First-principles data

Compound, Space group, System, Method, Remark, Result, measured
rutile SnO2, P42/mnm, -, GW (G0W0 from PBE), -, calculated E_gap 1.96 eV, band gap = 3.5 eV (n-type electrode)
cadmium zinc sulfide CdZnS2, No. 186, -1% isotropic strain within the (10-10) plane, GLLB-SC, -, calculated min. direct gap 2.693 eV, -
B20 MnSi, No. 198, "-2.25% equibiaxial strain in (001), other strain components zero", LDA, -, magnetic moment per atom 0.21 Bohr magnetons per atom, "unstrained MnSi (B20, P213): saturation moment per atom = 0.2 μB (spontaneous moment per Mn; helimagnetic in zero field)"
S3SeW2, -, sheet, optB88-vdW, doubtful, ionization potential (IP) 5.54 eV, -
AlBN2, No. 156, "-3% strain along [11-20], no Poisson relaxation", HSEsol, -, calculated E_gap 5.08 eV, -
Au-Ag compound AuAg, No. 227, -, PBE+D3, doubtful: it includes the strain energy of another functional's geometry, energy per atom referenced to the R-3m atomic arrangement -0.017 meV per atom, -
CoAs2, Pnnm, -, LAK, -, density of states N(E) averaged over approximately E_F ± 0.2 eV 0.261 states/eV per atom, -
Hf2ZrTiS8, P-42m, -, PBE, doubtful, electron effective mass m* 0.67 mₑ, -
tungsten boride W2B, No. 140, -1% isotropic strain within the (001) plane, PBE, -, strain along the (001) plane normal 0.953 %, -
hafnium titanium nitride HfTi2N3, No. 164, -1.6% isotropic strain within the (11-20) plane, PBEsol, -, lattice parameter a 3.032 Å; c-axis lattice parameter 7.297 Å; ρ 8.925 g/cm³; average distance from each atom to its closest neighbor 2.107 Å; shortest bond length from Hf to its first coordination sphere 2.171 Å; maximum first-shell bond length around hafnium 2.192 Å, -
cubic double perovskite MgSr2TeO6, Fm-3m, -, r²SCAN, -, cell volume per atom 12.4 A^3/atom, -
Fe-Co-Ni compound Fe6CoNi, No. 38, -, revPBE, -, magnetic moment per atom 2.16 Bohr magnetons per atom, -
scandium indium nitride Sc3InN4, No. 166, "+2.4% strain along [0001], no Poisson relaxation", PBEsol, -, average distance from each atom to its closest neighbor 2.264 Å; shortest bond length from Sc to its first coordination sphere 2.244 Å; maximum first-shell bond length around scandium 2.273 Å, -
AsGa2P, No. 156, +0.8% uniaxial strain parallel to [0001], LDA, -, hole conductivity effective mass (directional harmonic mean) 0.169 mₑ; E_strain 0.657 meV per atom; axial stress under uniaxial loading (tensile positive) 1.362 GPa, -
BInNP, No. 156, -, LDA, -, formation energy from the elements -0.17 eV per atom, -
Cu2GaIN2, No. 119, -, SevenNet-l3i5 (machine-learned potential), -, cell volume per atom 14.1 A^3/atom, -
zirconium arsenide ZrAs, No. 225, +1.5% isotropic strain within the (001) plane, PW91, -, density of states N(E) averaged over approximately E_F ± 0.2 eV 0.541 states/eV per atom; average electron speed at the Fermi level 6.880 10⁵ m/s, -
lead telluride PbTe, No. 194, -, PBE, -, cell volume per atom 43.6 A^3/atom, "PbTe (Fm-3m): volume = 33.61 Å³/atom (298 K, diffraction)"
fluorite-type CoSi2, -, "+2% strain along [111], no Poisson relaxation", PBE, -, average distance from each atom to its closest neighbor 2.332 Å; shortest bond length from Co to its first coordination sphere 2.332 Å; maximum first-shell bond length around cobalt 2.347 Å, -
CO2-V, -, -, r²SCAN, -, formation energy from the elements -0.99 eV per atom, -
La-Fe-In compound LaFe3In6, No. 59, -, PBE, -, cell volume per atom 21.3 A^3/atom, -
CNTi4, No. 119, -1% uniaxial strain parallel to [100], LDA, -, cell volume per atom 12.3 A^3/atom, -
GeSi, No. 166, -, r²SCAN, -, formation energy from the elements 0.02 eV per atom, -
silver indium tin antimonide Ag3In3SnSb, No. 6, -1.2% isotropic strain within the (010) plane, r²SCAN, -, maximum first-shell bond length around antimony 2.968 Å; strain along the (010) plane normal 1.860 %, -
Au-Sn compound AuSn, No. 221, -, PBE, -, calculated E_gap 0.00 eV, "AuSn (B8_1, P63/mmc): band gap = 0 eV (a metal, no gap)"
zinc nickel oxide ZnNi2O4, No. 88, -, PBEsol, -, cell volume per atom 9.7 A^3/atom, -
Re6SiGeC2, P4/mmm, -, PBEsol, -, formation energy from the elements 0.49 eV per atom, -
BO4P, No. 82, P = 15 GPa, PBE, -, enthalpy with the P3121 phase taken as zero 18.10 meV per atom, -
Ga2SeTe, -, sheet, HSE06@PBE, doubtful, CBM depth below vacuum 4.11 eV, -
magnesium nickel oxide MgNi4O5, No. 123, -, r²SCAN, -, magnetic moment per atom 0.20 Bohr magnetons per atom, -
rutile GeO2, -, +0.8% uniaxial strain parallel to [100], GLLB-SC, -, electron effective mass m* 0.26 mₑ, -
gallium bismuth oxide GaBiO4, No. 152, -, SevenNet-0 (machine-learned potential), -, G_H 5.45 GPa; E_VRH 14.96 GPa; elastic constant C11 24.93 GPa; elastic constant C12 15.93 GPa; elastic constant C13 12.09 GPa; elastic constant C33 51.37 GPa, -